Simulation summary

At the LDA level, Li₂MgSnSe₂Te₂ (C2) shows a computed smallest direct gap of 1.202 eV.

At the MS2 level, ZnAl₂S₄ (P4̄2m) shows a volume of 20.4 Å³ per atom. Experiment gives ZnAl2S4 (Fd-3m) a volume of 17.88 Å³/atom (diffraction).

At the HSE level, MgHf₂Pt₂ (Immm) shows a computed band gap of 0.00 eV.

At the PET-MAD-S 1.6 (machine-learned potential) level, TeO₂ (P2₁2₁2₁) shows a volume of 15.7 Å³ per atom. Measurements on it find a volume of 15.23 Å³/atom (diffraction).

According to MACE-MPA-0 (machine-learned potential), Ba₂HfZrP₄ (P2/m) (remark: without LO-TO splitting) has a highest zone-center phonon of 302 cm⁻¹.

At the r²SCAN level, TiW₆Ga (Amm2) shows a volume of 15.8 Å³ per atom.

At the GGA-PBEsol level, NiGa₂Se₄ (P4̄2m) shows an elastic constant C13 of 35.15 GPa, an elastic constant C33 of 59.16 GPa, an elastic constant C44 of 27.36 GPa, a largest spin moment on one atom of 0.908 μB, a Poisson's ratio (Hill average) of 0.300 and a longitudinal speed of sound in a polycrystal of 3.615 km/s.

According to LDA, TiRhAl₆ (P4/mmm) has a computed band gap of 0.00 eV.

At the HSE level, Hf₄S₅Te₃ (P3m1) (on the lattice of Ti4S5Te3) shows a density of states within about 0.4 eV of the Fermi level of 0.217 states/eV per atom.

According to HSE, Zr₃VO (Pm3̄m) has a Poisson's ratio (Hill average) of 0.269, a longitudinal speed of sound in a polycrystal of 6.420 km/s, a transverse speed of sound in a polycrystal of 3.610 km/s and an elastic Debye temperature of 463.3 K.

At the GGA-PBEsol level, Zn₃Ru (P6₃/mmc) shows a phonon-limited resistivity at 300 K of 20.7 μΩ cm.

According to MACE-MPA-0 (machine-learned potential), HfTi2O (Cmmm) has a volume of 14.6 Å³ per atom.

According to HSE, TaPdRhAl (I4/mmm) has a bulk modulus of 221 GPa.

According to HSE, KHI₂ (I4/mcm) has an elastic constant C13 of 4.19 GPa, an elastic constant C33 of 11.99 GPa, an elastic constant C44 of 3.12 GPa, a Poisson's ratio (Hill average) of 0.277, a longitudinal speed of sound in a polycrystal of 2.143 km/s and a transverse speed of sound in a polycrystal of 1.190 km/s.

At the GGA-PBEsol level, Ga₂Al₂BP₅ (R3m) (remark: without LO-TO splitting) shows a highest zone-center phonon of 704 cm⁻¹.

At the r²SCAN level, VNi (P2₁/m) (+0.8% uniaxial strain along [010]) shows a lattice constant a of 2.477 Å, a lattice constant b of 4.181 Å, a lattice constant c of 4.521 Å, a density of 7.790 g/cm³, a mean distance to the nearest neighbour of 2.451 Å and a shortest distance from V to its first shell of neighbours of 2.451 Å.

At the r2SCAN+D3(BJ) level, BeTe (P-3m1) shows a density of 4.839 g/cm³, a mean distance to the nearest neighbour of 2.450 Å, a lattice constant a of 3.943 Å, a lattice constant c of 6.965 Å and a mean distance from the Te site to its 4 nearest neighbours of 2.466 Å. In experiments on BeTe (zincblende, F-43m), the density is 5.09 g/cm³ (calculated density).

At the PET-OMat-S (machine-learned potential) level, InGaAlN3 (Pmm2) shows a lowest optical phonon at the zone centre (negative if imaginary) of 84.88 cm⁻¹, a mean lattice thermal conductivity at 300 K of 54.06 W/(m K) and a mean lattice thermal conductivity at 300 K with a single isotope of each element of 55.32 W/(m K).

According to PET-OMAD-S (machine-learned potential), In2Ga2AlSb5 (R3m) has a formation energy of -0.09 eV per atom.

According to r2SCAN+SOC, SrCaNb₂B₈ (Immm) has a formation energy of -0.50 eV per atom.

According to rVV10, Mo4S2Se5Te (P3m1) has a shear modulus (Hill average) of 26.18 GPa, a Young's modulus (Hill average) of 66.26 GPa, an elastic constant C11 of 142.5 GPa, an elastic constant C12 of 9.97 GPa, an elastic constant C13 of 29.24 GPa and an elastic constant C33 of 46.86 GPa.

At the GGA-PBEsol level, Hf₂Ti₂CN₃ (P3m1) (remark: without LO-TO splitting) shows a highest zone-center phonon of 713 cm⁻¹.

According to r²SCAN, IrCuIn4 (P4/mmm) has a resistivity times mean free path, ρλ (along c) of 11.19 10⁻¹⁶ Ω m².

At the HSE level, MgSnSe₂ (R3̄m) shows a computed band gap of 0.71 eV.